[r²SCAN+rVV10] GaY₃O in Cmcm, No. 63: magnetic moment per atom = 0.0 μB per atom
[r²SCAN+rVV10] Pb7ZnTi12O32 in Cm, (001) surface: surface energy γ = 0.3 J m⁻²
[r2SCAN] α-Y, NSP calculation: cell volume per atom = 33 A^3/atom [experiment: Y (P63/mmc): volume 33.79 Å³/atom (diffraction)]
[r2SCAN] Pa3Pd7P4 in C2/m, (10-1) surface: surface energy γ = 1.3 J m⁻²
[r2SCAN] Ti₃HgN₂ in P6₃/mmc, No. 194: bulk elastic modulus = 183 GPa
[the study of a defect (r²SCAN+rVV10, along one configuration coordinate)] Mg₃Tl₂Cl₈ in C2/m, No. 12, S incorporated on the Cl sublattice: Huang-Rhys factor of the defect = 31.6, RT width of the acceptor PL band = 0.518 eV
[r2SCAN] SrRhPb in Pnma, (101) surface: work function = 2.7 eV
[r2SCAN] La4Au2O in Cmce: E_f = -1.4 eV/atom
[r²SCAN+rVV10] CdIBr in R3m, (10-14) surface: surface energy γ = 0.2 J m⁻²
[the study of a defect (r²SCAN, against HSE06's band edges)] HgCu₂GeSeS₃ in Cm, No. 8, Cr incorporated on the Cu sublattice: defect formation enthalpy at mid-gap E_F under the growth conditions most favourable to the defect = 1.32 eV
[the study of doping limits (r²SCAN+rVV10, against HSE06's band edges)] Cd2Sn2Sb3P in C2: E_CBM − E_pin for n-type doping = -0.36 eV, p-type dopability limit above the valence band edge = -0.13 eV
[PBEsol] Co₃Nb₃C in Fd3̄m, No. 227: E_f = -0.3 eV/atom
[r2SCAN] Al₄Mg₈La in I4/mmm, No. 139: average vacancy-set energy = 0.86 eV
[r2SCAN] NbZr₂B₆(101̄2) slab in P6/mmm, No. 191: surface energy γ = 3.0 J m⁻²
[r2SCAN] Ga₄Ti₅(101̄2) slab in P6₃/mcm, No. 193: surface energy γ = 1.8 J m⁻²
[the study of adsorption in HSE06 (starting from r²SCAN's structures)] CuGePS(010) slab in Pca2₁, No. 29, slab: large (remark: at this coverage): energy of hydrogen adsorption with the Heyd–Scuseria–Ernzerhof (HSE06) functional = 0.99 eV